crystal	space group	system	theory	result	observed
Cs<sub>3</sub>TlV<sub>2</sub>O<sub>6</sub>F<sub>2</sub>	P-3m1, #164	-	r2SCAN+rVV10	net magnetic moment μ 0.00 Bohr magnetons per atom	-
MgFeCrO<sub>4</sub>	Imma, #74	-	r2SCAN+U	calculated bandgap 1.63 eV	-
Li2CuVS4	P-42m	-	HSE06 hybrid DFT	calculated minimum direct energy gap 2.33 eV	-
PdPtI4	C2/c	-	optB86b-vdW	density ρ 7.08 g/cm3; decomposition energy ΔE<sub>d</sub> (compound minus competing phases) 37 meV per atom	-
MoP<sub>8</sub>	C2/m, #12	-	r2SCAN meta-GGA	net magnetic moment μ 0.00 Bohr magnetons per atom	-
BaMg<sub>4</sub>SiP<sub>2</sub>	P4/mmm, #123	-	r2SCAN meta-GGA	formation enthalpy -0.74 eV/atom	-
CdI	P-3m1, #164	-	r2SCAN+rVV10	formation enthalpy -0.48 eV/atom	-
ScTi8Cl18	P1	-	HSE06 hybrid DFT	HSE06 band gap 1.79 eV	-
EuGa<sub>3</sub>	Pm-3m, #221	-	r2SCAN meta-GGA	shear modulus of elasticity 45.9 GPa; Young's modulus of elasticity 108 GPa	-
LiSiBO<sub>4</sub>	I-4, #82	-	r2SCAN meta-GGA	shear modulus of elasticity 68.8 GPa; Young's modulus of elasticity 166 GPa	-
MnVO(PO<sub>4</sub>)	C2/c, #15	-	r2SCAN+U	cell volume per atom 11.1 Å³ per atom	-
AuUSe	I4/mmm	-	DFT (PBE)	density ρ 12.37 g/cm3; decomposition energy ΔE<sub>d</sub> (compound minus competing phases) 100 meV per atom; cohesive energy 4.64 eV/atom; D(E<sub>F</sub>) 2.10 per eV per atom	-
barium thorate (BaThO<sub>3</sub>)	Cmcm, #63	-	r2SCAN meta-GGA	density ρ 7.60 g/cm3; decomposition energy ΔE<sub>d</sub> (compound minus competing phases) 94 meV per atom; cohesive energy 6.83 eV/atom	BaThO3 (phase not stated): density = 7.66 g/cm³ (given as specific gravity)
Cs<sub>4</sub>HgCrCl<sub>8</sub>	C2/m, #12	-	r2SCAN+U	formation enthalpy -1.80 eV/atom	-
CdNiF5	P-1	-	r2SCAN+U	site magnetic moment (max.) 2.20 Bohr magnetons; saturation magnetization 0.25 T	-
RbZn4SbAs2	P4mm	-	r2SCAN meta-GGA	cell volume per atom 23.9 Å³ per atom	-
Ti<sub>2</sub>VN<sub>3</sub>	I4/mmm, #139	spin-unpolarized	r2SCAN meta-GGA	formation enthalpy -1.69 eV/atom	-
SrCdSn	P-62m, #189	-	r2SCAN meta-GGA	density ρ 6.04 g/cm3; decomposition energy ΔE<sub>d</sub> (compound minus competing phases) 34 meV per atom; cohesive energy 2.64 eV/atom; D(E<sub>F</sub>) 0.13 per eV per atom	-
ScMgCuHg	P4/nmm, #129	spin-unpolarized	r2SCAN meta-GGA	density ρ 7.60 g/cm3; cohesive energy 2.84 eV/atom; D(E<sub>F</sub>) 0.539 per eV per atom	-
CaCuSF	P4/nmm, #129	-	HSE06 hybrid DFT	cell volume per atom 15.3 Å³ per atom	-
Hg2AuTe2Cl	No. 5	-	r2SCAN+rVV10	density ρ 7.30 g/cm3; cohesive energy 2.19 eV/atom	-
uranium (U)	Cmcm, #63	-	r2SCAN meta-GGA	cell volume per atom 19.6 Å³ per atom	volume = 20.58 Å³/atom (diffraction)
lithium zinc silicate (Li<sub>2</sub>ZnSiO<sub>4</sub>)	I-4, #82	-	r2SCAN+U	cell volume per atom 10.2 Å³ per atom	-
KLiMg2H6	P-31m	-	HSE06 hybrid DFT	cell volume per atom 14.1 Å³ per atom	-